Computed values

DFT (r2SCAN) run on rock-salt ZrC finished: V/N = 13.1 Å³ per atom; vs lab value: volume = 12.98 Å³/atom (298 K, diffraction)
PET-MAD-S 1.6 (machine-learned potential) run on TaNb2CN2 (space group #156) finished: elastic stiffness constant C44 = 157.5 GPa, polycrystalline Poisson's ratio ν (Hill average) = 0.215, isotropic aggregate VP = 7.096 km s⁻¹, transverse acoustic velocity vT in polycrystalline form = 4.273 km s⁻¹, θD from the mean sound velocity = 630.4 K